Computed values

At the HISS level, TaV2Si6 [No. 21] shows a D(E) averaged from about 0.2 eV below to about 0.2 eV above E_F of 0.295 states/eV per atom.
According to r2SCAN meta-GGA, WMoNiAl [No. 216] (using the TaMoNiAl cell parameters) has a D(E) averaged from about 0.2 eV below to about 0.2 eV above E_F of 0.367 states/eV per atom, a ⟨v_F⟩ of 4.312 10⁵ m/s, a spin polarization ratio near the Fermi energy of 68.34 % and a largest single-site spin moment (m_max) of 0.721 μB.
According to HSE06 hybrid DFT, Ir2CuZn [P4mm] (-1.5% uniaxial strain along [100]) has a D(E) averaged from about 0.2 eV below to about 0.2 eV above E_F of 0.447 states/eV per atom, a ⟨v_F⟩ of 5.095 10⁵ m/s, an E_strain of 2.996 meV atom⁻¹ and a uniaxial tensile stress (negative in compression) of -4.991 GPa.
According to BEEF-vdW, Sr2AgSn3 [Cm] has a D(E) averaged from about 0.2 eV below to about 0.2 eV above E_F of 0.500 states/eV per atom.
At the r2SCAN meta-GGA level, GdIr [No. 194] shows a D(E) averaged from about 0.2 eV below to about 0.2 eV above E_F of 0.646 states/eV per atom, a ⟨v_F⟩ of 4.286 10⁵ m/s, a spin polarization ratio near the Fermi energy of 35.49 % and a largest single-site spin moment (m_max) of 6.863 μB.
According to AM05, Sr2N2H [No. 15] has a D(E) averaged from about 0.2 eV below to about 0.2 eV above E_F of 0.381 states/eV per atom.
According to r2SCAN meta-GGA, NbPt2 [No. 227] has a D(E) averaged from about 0.2 eV below to about 0.2 eV above E_F of 1.153 states/eV per atom.
At the r2SCAN meta-GGA level, Au3Cu [Pm-3m] (+3.6% shear strain between [110] and [001]) (remark: doubtful: the k-mesh, or the interpolation on it, may be too coarse) shows a D(E) averaged from about 0.2 eV below to about 0.2 eV above E_F of 0.302 states/eV per atom and a ⟨v_F⟩ of 9.164 10⁵ m/s.
At the LDA (VWN) level, ZrS [P4/nmm] (+1% biaxial strain in the (001) plane) shows a D(E) averaged from about 0.2 eV below to about 0.2 eV above E_F of 0.711 states/eV per atom.
At the HSE06 hybrid DFT level, Zr3AgZn2 [P4/mmm] (+1.6% biaxial strain in the (001) plane, other dimensions held) shows a D(E) averaged from about 0.2 eV below to about 0.2 eV above E_F of 0.534 states/eV per atom, an E_strain of 7.079 meV atom⁻¹ and an average in-plane stress (tensile positive) of 3.441 GPa.
According to DFT-LDA, AuBiOSe [No. 67] (using the AuBiOS cell parameters) has a D(E) averaged from about 0.2 eV below to about 0.2 eV above E_F of 0.045 states/eV per atom.
At the GGA-PBEsol level, HfNb5Pd2 [No. 71] (biaxial ε_∥ = -2%, (100) plane) shows a D(E) averaged from about 0.2 eV below to about 0.2 eV above E_F of 0.977 states/eV per atom, an E_strain of 5.793 meV atom⁻¹ and an average in-plane stress (tensile positive) of -2.823 GPa.
According to HSE03+SOC, AuCd [No. 123] has a D(E) averaged from about 0.2 eV below to about 0.2 eV above E_F of 0.223 states/eV per atom and a ⟨v_F⟩ of 16.93 10⁵ m/s.
According to vdW-DF2, ordered Mg0.5Zn0.5Sr [No. 123] has a D(E) averaged from about 0.2 eV below to about 0.2 eV above E_F of 0.748 states/eV per atom, a ⟨v_F⟩ of 4.122 10⁵ m/s, a Hill-averaged shear modulus G_H of 12.97 GPa, an isotropic Young's modulus in the Voigt–Reuss–Hill (VRH) scheme of 32.00 GPa, a stiffness matrix element C11 of 34.70 GPa and a stiffness matrix element C12 of 11.78 GPa.
At the BLYP level, TiPt2Ga [No. 194] shows a D(E) averaged from about 0.2 eV below to about 0.2 eV above E_F of 0.625 states/eV per atom.
At the AM05 level, delta′-Ti2N (+2% biaxial (001) strain at constant perpendicular cell length) shows a D(E) averaged from about 0.2 eV below to about 0.2 eV above E_F of 0.456 states/eV per atom.
According to r2SCAN meta-GGA, Ta4CN3 [No. 6] has a D(E) averaged from about 0.2 eV below to about 0.2 eV above E_F of 0.411 states/eV per atom.
According to r2SCAN+rVV10, IrNiCuAl [No. 216] has a D(E) averaged from about 0.2 eV below to about 0.2 eV above E_F of 0.429 states/eV per atom and a ⟨v_F⟩ of 4.734 10⁵ m/s.
According to rVV10, VSe2 [No. 160] (at p = 4 GPa) has a D(E) averaged from about 0.2 eV below to about 0.2 eV above E_F of 0.448 states/eV per atom, a ⟨v_F⟩ of 2.008 10⁵ m/s, a spin polarization ratio near the Fermi energy of -61.85 % and a largest single-site spin moment (m_max) of 0.839 μB.
According to r2SCAN meta-GGA, Ag4Cd2InGa [No. 65] has a D(E) averaged from about 0.2 eV below to about 0.2 eV above E_F of 0.252 states/eV per atom.
At the HSE06 hybrid DFT level, Sc3C [No. 166] shows a D(E) averaged from about 0.2 eV below to about 0.2 eV above E_F of 0.886 states/eV per atom and a ⟨v_F⟩ of 2.154 10⁵ m/s.
According to GGA-PBEsol, TiNbRu3Ga [No. 38] (uniaxial strain ∥ [001]: -1.5%) has a D(E) averaged from about 0.2 eV below to about 0.2 eV above E_F of 0.209 states/eV per atom, an E_strain of 2.803 meV atom⁻¹ and a uniaxial tensile stress (negative in compression) of -4.081 GPa.
At the GGA-PBEsol level, TiNi2Si [No. 225] shows a D(E) averaged from about 0.2 eV below to about 0.2 eV above E_F of 0.617 states/eV per atom, a ⟨v_F⟩ of 3.019 10⁵ m/s, a Hill-averaged shear modulus G_H of 32.77 GPa, an isotropic Young's modulus in the Voigt–Reuss–Hill (VRH) scheme of 93.45 GPa, a stiffness matrix element C11 of 220.4 GPa and a stiffness matrix element C12 of 204.1 GPa.
At the r2SCAN+SOC level, delta-HfN (uniaxial strain ∥ [111]: +1.6%) shows a D(E) averaged from about 0.2 eV below to about 0.2 eV above E_F of 0.292 states/eV per atom, a ⟨v_F⟩ of 10.95 10⁵ m/s, an intraband plasma frequency ω_p (isotropic average) of 9.115 eV, a basal-plane Drude plasma energy ħω_p of 9.117 eV, a c-axis Drude plasma frequency of 9.111 eV and a direction-averaged ρλ of 6.827 10⁻¹⁶ Ω m². Experimentally, HfN (Fm-3m) has a plasma energy of 8.01 eV (film, 295 K, Drude-Lorentz fit to published optical spectra), a plasma energy of 7.3 eV (film, 295 K, Drude-Lorentz fit to published optical spectra) and a plasma energy of 8.09 eV (film, 295 K, Drude-Lorentz fit to published optical spectra).
According to rMS-RPBEl, MgAu3In2 [No. 164] (using the MgRh3In2 cell parameters) has a D(E) averaged from about 0.2 eV below to about 0.2 eV above E_F of 0.269 states/eV per atom.
At the revTPSS level, Sr2Au2GeSi [No. 99] (using the Sr2Rh2GeSi cell parameters) shows a D(E) averaged from about 0.2 eV below to about 0.2 eV above E_F of 0.428 states/eV per atom.
According to r2SCAN meta-GGA, Ti2Ge [No. 140] has a D(E) averaged from about 0.2 eV below to about 0.2 eV above E_F of 0.463 states/eV per atom.
At the MS-B86bl level, HfTi2Zn3 [No. 164] shows a D(E) averaged from about 0.2 eV below to about 0.2 eV above E_F of 0.384 states/eV per atom.
According to r2SCAN meta-GGA, HfZrMoIr [No. 99] has a D(E) averaged from about 0.2 eV below to about 0.2 eV above E_F of 0.787 states/eV per atom and a ⟨v_F⟩ of 3.447 10⁵ m/s.
According to GGA-PBEsol, FeCo2Pd [No. 99] has a D(E) averaged from about 0.2 eV below to about 0.2 eV above E_F of 0.812 states/eV per atom, a ⟨v_F⟩ of 3.581 10⁵ m/s, a spin polarization ratio near the Fermi energy of -58.09 %, a Hill-averaged shear modulus G_H of 93.71 GPa, an isotropic Young's modulus in the Voigt–Reuss–Hill (VRH) scheme of 245.8 GPa and a stiffness matrix element C11 of 382.7 GPa.
At the GGA-PBEsol level, ZrAgCd2 [No. 123] (using the ZrAgIn2 cell parameters) shows a D(E) averaged from about 0.2 eV below to about 0.2 eV above E_F of 1.020 states/eV per atom, a ⟨v_F⟩ of 3.433 10⁵ m/s, an intraband plasma frequency ω_p (isotropic average) of 4.541 eV, a basal-plane Drude plasma energy ħω_p of 4.464 eV, a c-axis Drude plasma frequency of 4.691 eV and a direction-averaged ρλ of 10.16 10⁻¹⁶ Ω m².
According to HSE12s, Ca2Cu2Ge2C [No. 12] has a D(E) averaged from about 0.2 eV below to about 0.2 eV above E_F of 0.387 states/eV per atom.